With r2SCAN+SOC, we obtain for L12 FePd3 in Pm-3m (spins ferromagnetic) a magnetization M of 1.1 μB per atom. In experiments on FePd3 (Pm-3m), the saturation moment per atom is 1.1 μB (magnetic induction).
With HSE06, we obtain for LiNbCoAl in No. 216 (-2.4% strain along the [110] axis, no transverse cell relaxation) a computed direct band gap of 1.419 eV, a median optical transition energy E_med of 2.922 eV, an elastic strain energy of 7.831 meV atom⁻¹ and a uniaxial tensile stress (negative in compression) of -8.077 GPa.
Calculations on Ag2CdGeS4 in No. 121 with r2SCAN yield a V/N of 23 Å³/atom.
With r2SCAN, we obtain for NiTiO3 in No. 155 (R32 ordered phase, 88% dissimilar pairs) (remark: not the ground state; doubtful) an electron band mass of 4.98 m_e.
With r2SCAN, we obtain for γ-MnSe (remark: not the ground state) a directional harmonic mean hole mass ⟨1/m_h*⟩⁻¹ of 0.301 m_e and a largest on-site spin moment of 4.492 μ_B.
With rVV10, we obtain for Ca2NiCd3Ga4 in No. 115 (lattice fixed to that of Ca2NiAu3Ga4) (remark: doubtful) a near-Fermi-level density of states (DOS, window half-width ≈ 0.2 eV) of 0.501 states/eV per atom.
Calculations on Cs2GeCl5Br in No. 107 with PET-MAD-S 1.6 (machine-learned potential) yield a ΔH_f of -1.6 eV/atom.
With PET-OMat-S+D3(BJ) (machine-learned potential), we obtain for C2N2 in No. 61 (pressure: 2 GPa) a V/N of 14 Å³/atom.